orthorhombic Cu8SiSe6: calculated and measured properties

Volume
- calculated, HSE06: 18.14 Å³/atom
- calculated, r2SCAN: 17.73 Å³/atom
- experiment: 17.93 Å³/atom (diffraction)